Computed values

Crystal & Space group & System & observed & Functional & Remark & Result \\
\hline
Cs2AgSbBr6 double perovskite & Fm-3m & -3% biaxial strain in the (001) plane, other dimensions held & - & PET-OMat-S (machine-learned potential) & - & strain energy 11.19 meV per atom; average in-plane stress (tensile positive) -1.798 GPa \\
BiSnInAg₉ & Amm2 & -0.75% uniaxial strain parallel to [100] & - & GGA-PBEsol & - & maximum distance from Ag to its first-shell neighbors 3.124 Å; average lateral strain 0.327 % \\
NiCoGeSi & Pmmm & under an applied pressure of 12 GPa & - & GGA-PBEsol & - & maximum distance from Ge to its first-shell neighbors 2.418 Å; (V − V_0)/V_0 -5.273 % \\
39R-SiC & - & (0001)-plane biaxial strain: +1.5% & unstrained SiC (α, P63mc): electron mass 0.6 m_e (averaged effective mass) & GFN1-xTB (tight binding) & - & m_e* 0.67 m₀ \\
Mg2CdZn2Se5 & Imm2 & - & - & r2SCAN+D3(BJ)-ATM & - & ΔH_f -1.06 eV per atom \\
Te2Ta2S9 & Fdd2 & - & - & MACE-MPA-0+D3(BJ) (machine-learned potential) & - & arithmetic mean of the Voigt and Reuss shear moduli 9.79 GPa; Young's modulus (Voigt–Reuss–Hill average) 26.25 GPa; isotropic Poisson ratio (VRH) 0.340; v_L (polycrystal) 2.843 km/s; isotropic aggregate V_S 1.399 km/s; Debye temperature (elastic) 164.2 K \\
AgPt & P4/mmm & - & - & DFT-LDA & - & ΔH_f 0.05 eV per atom \\
WHfO₄ & P2₁ & shear strain of +3% between the [100] and [010] directions & - & GGA-PBEsol & - & mean nearest-neighbour distance 2.044 Å; d_min(W–first shell) 1.988 Å; maximum distance from W to its first-shell neighbors 2.169 Å \\
SnO₂ & P3₁21 & (101̄0)-plane biaxial strain: -0.5% & unstrained SnO2 (P42/mnm): electron mass 0.3 m_e (density-of-states) & GGA-PBEsol & - & m_e* 0.32 m₀ \\
InAgNi & P3m1 & -2% uniaxial strain parallel to [11̄00] & - & GGA-PBEsol & - & DOS near E_F (about ±0.2 eV) 0.493 states/eV per atom; strain energy 1.452 meV per atom; σ_uniaxial (tensile > 0) -1.286 GPa \\
NaP₂BiSe₆ & P2₁ & - & - & GGA-PBE & - & crystallographic density D_x 4.753 g/cm³; mean nearest-neighbour distance 2.360 Å; a 7.044 Å; unit-cell edge length b 7.599 Å; c 10.03 Å; cell angle beta (conventional cell) 92.58 degrees \\
FeMn₂Ca₃Ge₆ & Immm & - & - & GGA-PBE & - & atomic volume 18.2 Å^3/atom \\
Cs₆OCl₄ & R3̄c & - & - & HSE06@PBE & - & calculated E_g^dir 3.713 eV \\
ordered Hf₀.₂₅Zr₀.₇₅N & P6̄m2 & (0001)-plane biaxial strain: -0.75% & - & GGA-PBEsol & - & atomic volume 11.6 Å^3/atom \\
Ti12BCSi4 & P-62m & +0.8% biaxial strain in the (0001) plane & - & GGA-PBE & - & atomic volume 14.6 Å^3/atom \\
LiAgS & Cmcm & - & - & GGA-PBEsol & - & atomic volume 18.4 Å^3/atom \\
GeZr₂SiO₈ & I4̄ & - & - & GGA-PBEsol & - & crystallographic density D_x 5.630 g/cm³; mean nearest-neighbour distance 1.790 Å; a 4.805 Å; c 10.51 Å; mean distance d_avg of the 4 nearest atoms from the Ge site 1.772 Å \\
Sn₂CuAuPd₄ & Amm2 & - & - & GGA-PBEsol & - & DOS near E_F (about ±0.2 eV) 0.408 states/eV per atom \\
BiAu₂SbTe₄ & Cc & - & - & GGA-PBE & - & ΔH_f -0.09 eV per atom \\
ordered SnSe₀.₈₇₅Te₀.₁₂₅ & C2/m & - & - & rev-vdW-DF2 & doubtful: it includes the strain energy of another functional's geometry & ΔH_f -0.46 eV per atom \\
Pb2BiTaO6 & Pmm2 & - & - & r2SCAN+rVV10 & - & m_e* 0.54 m₀ \\
hcp Li & - & - & volume 21.34 Å³/atom (78 K, diffraction) & GGA-PBEsol & - & atomic volume 20.0 Å^3/atom \\
Hg₂P₃ & C2/m & - & - & GGA-PBEsol & - & ΔH_f 0.08 eV per atom \\
WO₃ & Pm3̄m & -1.5% uniaxial strain parallel to [001] & unstrained WO3 (P21/c): volume 13.22 Å³/atom (diffraction) & SevenNet-l3i5 (machine-learned potential) & - & atomic volume 14.2 Å^3/atom \\
SnGe2SiO8 & Cmmm & -0.5% uniaxial strain along [100] & - & rigid-ion Morse (force field) & - & atomic volume 9.7 Å^3/atom \\
AgLi₃F₄ & R3̄m & - & - & GGA-PBEsol & doubtful & hole eff. mass (directional harmonic avg.) 3.008 m₀ \\
sinoite (Si₂N₂O) & - & (001)-plane biaxial strain: +1% & - & DFT-LDA & - & lowest optical-branch frequency at the BZ center (negative for an imaginary mode) 177.0 1/cm \\
LaZnKH₆ & P3m1 & shear strain of +4.5% between the [0001] and [11̄00] directions & - & GGA-PBEsol & - & calculated E_g^dir 1.466 eV \\
ordered Cd₀.₅Zn₀.₅Te & P3m1 & - & - & Stillinger-Weber (force field) & - & arithmetic mean of the Voigt and Reuss shear moduli 20.41 GPa; Young's modulus (Voigt–Reuss–Hill average) 53.70 GPa; c11 83.23 GPa; c12 37.04 GPa; c13 30.79 GPa; c33 73.89 GPa \\
AlGa₃P₃As & Amm2 & +1.2% uniaxial strain parallel to [100] & - & PET-OMAD-S+D3(BJ) (machine-learned potential) & - & atomic volume 20.3 Å^3/atom \\
SnSi3O8 & C2 & -2.4% biaxial strain in the (001) plane & - & GGA-PBEsol & - & calculated energy band gap 3.47 eV \\
InGa2P3 & P3m1 & -2% uniaxial strain along [0001] & - & GGA-PBEsol & - & calculated energy band gap 0.98 eV \\